Calculated properties

Within GGA-PBEsol, O(i)^0 in Ta3SbO10 [Pm] (28-atom simulation cell) is found to have a largest displacement magnitude among host-lattice atoms of 0.706 Å.
Within GGA-PBEsol, Pb8Se3STe4 [R-3m] is found to have a directionally averaged hole effective mass (harmonic mean) of 0.099 m_0 and an alloy formation enthalpy from the R-3m parent compounds Pb2SeTe and Pb2STe of 1.919 meV atom⁻¹.
Within HSE06@PBE, a 2D sheet of GaInSe2 [P-3m1] (2 ML) is found to have a calculated band gap Eg of 1.8 eV.
alpha-bismuth selenide was studied in r2SCAN+D3(BJ), where its calculated band gap Eg equals 0.6 eV. In the lab, it shows a band gap of 0.27 eV (tetradymite, 298 K).
Within LAK, the (110) surface plane of cadmium telluride (CdTe) (4.7 Å thin film) is found to have a CBM depth below vacuum of 3.3 eV. Experiment gives CdTe (cubic, F-43m) an electron affinity of 4.28 eV.
the (11-20) Ge7C surface [P3m1] (5.7 Å thin film) was studied in r²SCAN (remark: doubtful: it includes the strain energy of another functional's geometry), where its surface formation energy equals 0.7 J/m^2.
Within GGA-PBEsol, the (110) CaLi4N2 surface [I4_1/amd] (6.6 Å thin film) is found to have an E_vac − EF of 3.3 eV.
A 2D sheet of monoclinic indium monoselenide (2 ML) was studied in HSE, where its calculated band gap Eg equals 2.2 eV. When InSe (R3m) is measured, the band gap is 1.39 eV (nanostructure, 7 layers, 300 K, Photoluminescence).
Au(Pb) in lead selenite (PbSeO3) [P2_1/m] (1 out of 6) was studied in PBE0 (remark: doubtful), where its calculated widest DOS gap near the Fermi level EF equals 2.337 eV. In experiments on undoped PbSeO3 (P21/m), the band gap is 3.17 eV.
the (100) MnP-type nickel germanide surface (7.9 Å thin film) was studied in PET-OMat-S (machine-learned potential), where its surface formation energy equals 1.6 J/m^2.
Within GGA-PBE, a film, in (001) orientation, of ZnMg2 (t_film ≈ 10 Å, surface ∥ parent {0001}_hex) is found to have a unit-cell parameter a of 5.186 Å, a b of 5.186 Å, a mean nearest-neighbor separation of 2.928 Å and an out-of-plane distance between the outermost atoms of 7.705 Å.
Nb(Ti)^0 in Mo4Nb2Ti [Cm] (28-atom simulation cell) was studied in WC, where its density of states within about 0.4 eV of the Fermi energy equals 0.787 states/eV per atom.
The (100) surface plane of yttrium niobate (YNbO4) [P2_1] (15.3 Å thin film) was studied in GGA-PBEsol, where its surface formation energy equals 1.0 J/m^2.
the (11-20) ZrHf3N4 surface [R-3m] (4.8 Å thin film) was studied in GGA-PBE, where its density of states within about 0.2 eV of the Fermi energy equals 0.678 states/eV per atom.
Within LDA, Sn(Ti) in alpha-titanium trichloride (with 25% tin) is found to have a density of states within about 0.4 eV of the Fermi energy of 0.557 states/eV per atom, a spin polarization around the Fermi energy of 70.43 %, a net spin magnetization integrated over the cell of 1.965 Bohr magnetons and a largest single-site spin moment (m_max) of 1.072 Bohr magnetons.
the (110) zincblende zinc sulfide surface (9.6 Å thin film) was studied in GGA-PBE, where its calculated band gap Eg equals 2.3 eV. Experiment gives bulk ZnS (zincblende, F-43m) a band gap of 3.68 eV (300 K).